DFT results

cubic Al₃Zr / PBEsol / theoretical band gap: 0.00 eV; vs experiment: Al3Zr (tetragonal, I4/mmm): band gap 0 eV (a metal, no gap)
R8 Ge / LAK / density of states within about 0.4 eV of the Fermi level: 0.063 states/eV per atom
MnP-type NiSi in Pnma, Ga substituting for Si, under -0.5% of biaxial strain in the (001) plane, 12.5% Ga / PBEsol / density of states within about 0.4 eV of the Fermi level: 0.262 states/eV per atom
FeCu3 in P4/mmm / PBE / magnetic moment: 0.67 μB per atom
W2S2SeTe in P3m1, neutral Te vacancy, 24-atom cell / r2SCAN+D3(BJ) / mean outward shift of the defect site's first shell of neighbours: -0.103 Å / largest shift of a host atom: 0.129 Å
CuAgMg₂As₂(001) surface in No. 115, 13.3 Å slab / vdW-DF2 / density of states within about 0.2 eV of the Fermi level: 0.099 states/eV per atom
Al₃In₃Sb₂PAs₃ in No. 157 / SevenNet-0 (machine-learned potential) / formation energy: -0.28 eV per atom
GaB3As3Sb in Pmm2, Sn substituting for B (site 2 of 3), 1 in 12 / PBEsol / substitution energy: 1.35 eV
Zn5SeTe4 in R3m, (11-20) surface, 4.2 Å film / r2SCAN / theoretical band gap: 2.88 eV
NbTa₅N₆ in No. 8, Nᵢ⁰ defect, 24-atom supercell, elemental reference states / PBE / formation energy: 1.04 eV
Pt₂GeSi in No. 99 / PBE / density of states within about 0.2 eV of the Fermi level: 0.160 states/eV per atom / mean Fermi velocity: 7.844 10⁵ m/s
Ge8SnSi in Cm / GFN1-xTB (tight binding) / volume: 24.7 Å³ per atom
Al₂TeSe, S_Se defect in a sheet, substituted fraction x = 1/12 / LDA (remark: doubtful) / electron affinity: 3.97 eV
ReHfSi(101̄0) surface in No. 189, 6.0 Å slab / PBEsol / density of states within about 0.2 eV of the Fermi level: 0.622 states/eV per atom
ZrHf₃O₈ in No. 121, vanadium substituting for hafnium (site 2 of 2), substituted fraction x = 1/6 / r2SCAN / lattice constant a: 5.028 Å / lattice constant c: 10.43 Å / mean distance from the doped site to its 4 nearest neighbours: 1.843 Å / change in volume per atom: -0.355 %
Cs₃Sb₂Br₉ in No. 164 / PBEsol / mean electronic relative permittivity: 4.613 / long-wavelength refractive index (mean over directions): 2.148
CdZn₃Cl₈ in No. 166 / PET-OMat-S+D3(BJ) (machine-learned potential) / bulk modulus: 24 GPa
ScAgGe in P-62m / PBEsol / formation energy: -0.63 eV per atom
1T-TiSe₂ in No. 164, sheet, thickness of 5 layers / r2SCAN+D3(BJ) / density of states within about 0.2 eV of the Fermi level: 0.222 states/eV per atom
KNaGa3 in I4/mmm / LDA / density of states within about 0.4 eV of the Fermi level: 0.199 states/eV per atom / shear modulus (Hill average): 15.21 GPa / Young's modulus (Hill average): 39.40 GPa / elastic constant C11: 90.85 GPa / elastic constant C12: 16.10 GPa / elastic constant C13: 9.66 GPa
MoSSe in No. 187, Sb_Se defect, (0001)-oriented, in-plane biaxial strain of +2%, 1 of 8 sites doped / LDA (remark: doubtful: the moment doesn't fit the electron count, so bands are partly filled on this k-mesh) / theoretical widest gap near the Fermi level: 0.318 eV / theoretical gap between filled and empty levels: 0.000 eV; vs experiment: MoSSe (P3m1): band gap 1.96 eV (film, 1 layer, 13 K, scanning tunnelling spectroscopy)
rhombohedral Al4C3 in R-3m, neutral Cu interstitial, 28-atom cell, C-rich / MACE-MPA-0 (machine-learned potential) / formation energy: 2.27 eV
Mg₄S₂SeTe(112̄0) surface in No. 156, 10.5 Å slab / PBEsol / theoretical smallest direct gap: 2.267 eV
PbAs₂O₆ in No. 162 / PBE / formation energy: -1.28 eV per atom
WMoTe3Se, sheet / LDA (remark: doubtful: it includes the strain energy of another functional's geometry) / energy of mixing from WMoSe4 and WMoTe4 as such sheets: 13.30 meV/atom
Pb₃C₂Ge in No. 156 / PBE+D3 / density of states within about 0.4 eV of the Fermi level: 0.255 states/eV per atom
Al₃As₂Sb in No. 44 / PBEsol / volume: 24.9 Å³ per atom
PdNb2S3Se3 in Cm / rev-vdW-DF2 / density of states within about 0.2 eV of the Fermi level: 0.192 states/eV per atom
Ga₂TeSe in No. 156 / PBE+D3(BJ) / electron effective mass: 0.09 electron masses
BiInSb2Te6 in Cm / PBE+D3(BJ) / volume: 31.7 Å³ per atom
1T-PtTe₂ / LDA / density of states within about 0.4 eV of the Fermi level: 0.384 states/eV per atom
B2 AlNi(110) surface in No. 221, 16.4 Å slab / PBE / work function: 4.76 eV; vs experiment: work function 4.8 eV (single crystal, (110) face)